Simulation summary

According to r²SCAN, B2 W0.5Mo0.5 has a net moment of 0.00 μB per atom.
At the r²SCAN level, the (001) surface of BiTa3O10 (Pmm2) (remark: may be polar) shows a surface energy of 0.71 J/m².
According to r²SCAN, Cs2Pb2O3 (I213) has a volume of 27.1 Å³ per atom.
At the r²SCAN+U level, BiCuO2 (No. 61) shows a volume of 18.1 Å³ per atom.
At the r²SCAN+rVV10 level, AuGaTe2 (No. 135) shows a density of 7.89 g/cm³, an energy above competing phases of 69 meV/atom, a cohesive energy of 3.15 eV/atom and a states at Fermi level of 0.03 per eV per atom.
According to r²SCAN+rVV10, LiIrSe2 (0001) (No. 164) has a surface energy of 0.61 J/m².
According to r²SCAN, ZnTeO4 (No. 65) (temperature: 300) has a lattice thermal conductivity along c at 300 K by the Boltzmann equation in r2SCAN of 22.74 W/(m K).
According to the Bethe-Salpeter equation (on r²SCAN's bands), Na2MgNb4O8 (No. 166) (gap: G0W0) has a binding energy of the lowest singlet exciton by the Bethe-Salpeter equation of 0.276 eV, a separation of the first bright exciton from the lowest singlet of 34 meV, a separation of the lowest singlet from the first that isn't dark of 34 meV, a total oscillator strength of the first bright exciton of 2.00 per nm³, a best-polarised oscillator strength of the first bright exciton of 3.0 per nm³ and a height of the lowest singlet exciton above the lowest triplet of 80.8 meV.
According to G₀W₀@r²SCAN, with spin-orbit coupling where it matters, at 300 K, chalcopyrite ZnSiAs2 (I-42d) has a density-of-states mass of the holes by G0W0 of 0.33 mₑ.
At the r²SCAN+rVV10 level, KMgP (No. 129) shows a computed band gap of 2.32 eV.
At the r²SCAN level, marcasite-type ruthenium ditelluride (101) shows an ionization potential of 4.82 eV.
At the r²SCAN level, CsNaCaI3Br (No. 26) shows a shear modulus of 8 GPa and a Young's modulus of 20 GPa.
According to r²SCAN+rVV10, MgHgSn2P4 (100) (No. 121) has an ionization potential of 4.65 eV.
At the the Boltzmann equation for a metal (on r²SCAN's electron-phonon coupling, with PBEsol's spin-orbit correction) level, Lu2ScO3 (Pmmn) (spin-orbit: if heavy) shows a phonon-limited resistivity at 300 K of 49.64 μΩ cm, a phonon-limited resistivity at 300 K along the best direction in r2SCAN, with any correction for spin-orbit coupling of 30.51 μΩ cm, a ratio of the highest to the lowest resistivity by direction in r2SCAN, with any correction for spin-orbit coupling of 3.33, a mean free path of electrons at 300 K in r2SCAN, with any correction for spin-orbit coupling of 7.7 nm, a Drude lifetime of the electrons at 300 K in r2SCAN, with any correction for spin-orbit coupling of 18.5 fs and a resistivity at 300 K of a square wire 8 nm wide in r2SCAN, with any correction for spin-orbit coupling of 54.9 μΩ cm.
At the Boltzmann equation in r²SCAN+U level, V2Si4O11 (No. 1) (temperature: 300) (remark: without scattering by spins) shows a mean lattice thermal conductivity at 300 K by the Boltzmann equation in r2SCAN+U of 9.43 W/(m K), a lattice thermal conductivity in r2SCAN+U at 300 K in the worst direction of 4.94 W/(m K) and a ratio of the lattice thermal conductivity in r2SCAN+U at 300 K in the best direction to that in the worst of 2.6.
At the r²SCAN level, FeBe4B (R3m) shows a largest atomic moment of 1.48 μB and a size of the spin polarisation at Fermi level of 0.00 %.
At the r²SCAN with the gap of HSE06, with independent particles level, ilmenite-type zinc metastannate (No. 148) shows a highest principal long-wave refractive index of 1.97 and an energy of the single oscillator that stands for its dispersion of 9.4 eV.
According to r²SCAN, the (02-21) face of BZO (BaZrO3) (No. 221) has a surface energy of 1.37 J/m².
At the PBEsol level, Ba4CdSb3O12 (210) (No. 229) shows a work function of 3.42 eV.
According to r²SCAN+rVV10, Tm3As2S3 (I4/mmm) has a volume of 20.5 Å³ per atom.
According to r²SCAN, the (115) surface of LiCuAl4 (P4/mmm) has a work function of 4.09 eV.
According to r²SCAN+U, maricite-type sodium iron phosphate (remark: without LO-TO splitting) has a top optical phonon of 1120 cm⁻¹.
At the r²SCAN level, the (010) surface of SbAs3O6 (Pc) shows a surface energy of 0.72 J/m².
According to PBEsol, CaGa2O4 (P212121) has a shear modulus of 57 GPa and a Young's modulus of 146 GPa.
According to r²SCAN, Cu8Al (No. 139) has a volume of 11.7 Å³ per atom.
At the r²SCAN+rVV10 level, Tb4FeCr3O12 (010) (No. 14) shows a surface energy of 1.99 J/m².
At the HSE06 level, silver(I) chloride (AgCl) (No. 194) shows a computed band gap of 2.39 eV. Measurements on AgCl (Fm-3m) find a band gap of 3.0 eV.
According to r²SCAN, BiSnSiPS6 (No. 146) has an energy of formation of -0.46 eV per atom.
At the r²SCAN level, LiSrPO4 (P31c) shows a net moment of 0.00 μB per atom.
According to r²SCAN, the (10-14) surface of Ca2BN2Cl (R-3m) has a surface energy of 0.62 J/m².
At the r²SCAN level, Ti4VN3 (No. 12) shows a net moment of 0.00 μB per atom.
At the r²SCAN level, Hf2ZrC3 (No. 164) shows a phonon-limited resistivity at 300 K along the best direction in r2SCAN of 14.66 μΩ cm, a ratio of the highest to the lowest resistivity by direction in r2SCAN of 1.01, a phonon-limited resistivity at 77 K by Ziman's formula in r2SCAN of 0.96 μΩ cm, a rise of the phonon-limited resistivity with temperature at 300 K of 0.508 % per K, a Drude lifetime of the electrons at 300 K in r2SCAN of 26.8 fs and a plasma energy in r2SCAN of 3.52 eV.